Calculated properties

According to PBEsol, the (010) surface of PbSiGe2 (space group Pmn21) (8.5 Å film) has a work function Φ of 3.97 eV.
At the MACE-MPA-0 (machine-learned potential) level, the GeSiTi(001) surface (space group P2/c, monoclinic) (6.5 Å film) shows a surface energy σ of 1.53 J/m².
According to PBEsol, the CdMgSSe(112̄0) surface (space group P3m1, trigonal) (16.7 Å film) has an ionization potential of 6.20 eV.
Experiment gives O4SiZr (phase not stated) a bulk modulus of 228 GPa. At the PET-OMat-S (machine-learned potential) level, O₄SiZr (space group C2, monoclinic) shows a K_0 of 58 GPa.
At the LDA level, a (110) film of AlCo (about 8 Å thick, with Pt for the outermost Al) shows a magnetization M of 0.56 Bohr magnetons per atom.
According to LDA, Al₆FeMo (space group C2/m, monoclinic) (remark: doubtful: it includes the strain energy of another functional's geometry) has a formation energy from the elements of -0.21 eV atom⁻¹.
At the PBEsol level, the C₄Si₃Ta(112̄0) surface (space group P3m1, trigonal) (6.3 Å film) shows an ionization potential of 4.65 eV.
According to revTPSS, As₂CuNiSr (space group F222, orthorhombic) has an electronic DOS in a window of about ±0.4 eV centered on the Fermi energy of 0.462 states/eV per atom.
At the PBEsol level, PbS₄Sn₃ (space group Pm3̄m, cubic) shows a V/N of 24.2 Å³/atom.
According to PBE, the (11-20) surface of Ca2NF (space group R-3m) (3.5 Å film) has a calculated VBM–CBM gap of 0.73 eV.
At the LDA level, NbS₅Se₃TaW₂ (space group Pm, monoclinic) shows an electronic DOS in a window of about ±0.4 eV centered on the Fermi energy of 0.347 states/eV per atom.
According to PBE, the β-BMo(001) surface (7.7 Å film) has a work function Φ of 4.31 eV.
According to PBEsol, a sheet of CdCl2-type I₂Ni (2 layers) (remark: not the ground state) has a maximum local spin moment of 1.254 Bohr magnetons.
According to PBEsol, BaO₂Sn (space group P2₁/c, monoclinic) has an average distance from Ba to its 6 nearest neighbors of 2.805 Å.
According to r2SCAN, a neutral In-on-Al antisite (site 1 of 2) in InAl2N3 (space group Cmc21) (24-atom cell) has a mean outward relaxation of the nearest neighbours around the defect of 0.184 Å and a displacement d_max of the most displaced host atom of 0.228 Å.
According to WC, Al₂AsSb (space group R3m, rhombohedral) has an effective mass of electrons of 0.11 m_0.
According to LDA, an Al_Hf center in HfS₂ (space group I4̄2d, tetragonal) (25% Al) has a net spin magnetization integrated over the cell of 1 Bohr magnetons and a maximum local spin moment of 0.269 Bohr magnetons.
Measurements on Cl2MoO2 (phase not stated) find a formation enthalpy of -732.1 kJ/mol (298 K). At the LDA level, Cl₂MoO₂ (space group Pmc2₁, orthorhombic) (remark: doubtful: it includes the strain energy of another functional's geometry) shows a formation energy from the elements of -1.74 eV atom⁻¹.
According to LDA, the MoW(001) surface (space group P2₁/m, monoclinic) (5.2 Å film) (remark: doubtful: it includes the strain energy of another functional's geometry) has a surface energy σ of 3.37 J/m².
According to PBE+D3(BJ), the (10-10) surface of Ga3AlIn2N6 (space group P31m) (4.9 Å film) has an ionization potential of 5.13 eV.
According to PBE, the (010) surface of 2-MnP4 (space group P-1) (21.7 Å film) (remark: doubtful) has a surface energy σ of 0.85 J/m².
At the PBE+D3(BJ) level, the CGeSi(010) surface (space group Imm2, orthorhombic) (3.4 Å film) shows an ionization potential of 3.86 eV.
When bulk CdSe2Zn (alloy, F-43m) is measured, the band gap is 2.1 eV (experimental value quoted from Adachi's 2009 compilation). According to HSE06@PBE, the CdSe₂Zn(112̄0) surface (space group P3m1, trigonal) (4.1 Å film) has a calculated direct band gap of 3.305 eV.
According to optB88-vdW, BiSbSnTe₄ (space group R3m, rhombohedral) has a formation energy from the elements of -0.23 eV atom⁻¹.